Calculated properties

BiTlF6 (space group #225), +1.2% axial strain in the [001] direction; HSE06; density: 5.032 g/cm³; mean distance to the nearest neighbour: 2.181 Å; shortest distance from F to its first shell of neighbours: 2.161 Å; longest distance from F to its first shell of neighbours: 2.276 Å; mean transverse strain: -0.084 %
zinc-blende AlAs (space group F-43m), -1% biaxial strain in the (001) plane; AM05; energy relative to the unstrained cell: 1.623 meV/atom; mean in-plane stress, positive in tension: -1.119 GPa
TlGaSeTe (space group #160); optB88-vdW (remark: doubtful: it includes the strain energy of another functional's geometry); formation energy: -0.28 eV per atom
PuGa2 (space group P6/mmm), +1.5% biaxial strain in the (11-20) plane; GGA-PBEsol; lattice constant a: 4.551 Å; lattice constant c: 3.309 Å; density: 10.87 g/cm³; mean distance to the nearest neighbour: 2.754 Å; shortest distance from Ga to its first shell of neighbours: 2.593 Å; longest distance from Ga to its first shell of neighbours: 2.646 Å; vs measured: unstrained PuGa2 (AlB2 type, P6/mmm): density = 9.77 g/cm³ (X-ray); unstrained PuGa2 (P6/mmm): a = 4.248, c = 4.12 Å
ZrPdGe (space group #187); GGA-PBEsol; density of states within about 0.2 eV of the Fermi level: 0.454 states/eV per atom; mean Fermi velocity: 4.530 10⁵ m/s; shear modulus (Hill average): 70.98 GPa; Young's modulus (Hill average): 185.2 GPa; energy relative to the Pnma structure: 104.5 meV/atom; Poisson's ratio (Hill average): 0.304
Gd2CN2O2 (space group #164), biaxial ε∥ = +0.8%, (0001) plane; GGA-PBEsol; lattice constant a: 3.784 Å; lattice constant c: 8.118 Å; density: 6.374 g/cm³; mean distance to the nearest neighbour: 1.826 Å; shortest distance from Gd to its first shell of neighbours: 2.269 Å; longest distance from Gd to its first shell of neighbours: 2.582 Å; vs measured: unstrained Gd2CN2O2 (P-3m1): a = 3.781 Å (powder X-ray diffraction)
α-calcium fluoride, biaxial ε∥ = +3%, (110) plane; HSE06; volume: 14.1 Å³ per atom; vs measured: unstrained CaF2 (Fm-3m): volume = 13.59 Å³/atom (diffraction)
paraelectric LiNbO3 (space group R-3c); PBEsol+U; calculated smallest direct gap: 2.646 eV; vs measured: LiNbO3 (R3c): smallest direct gap = 4.12 eV (optical absorption)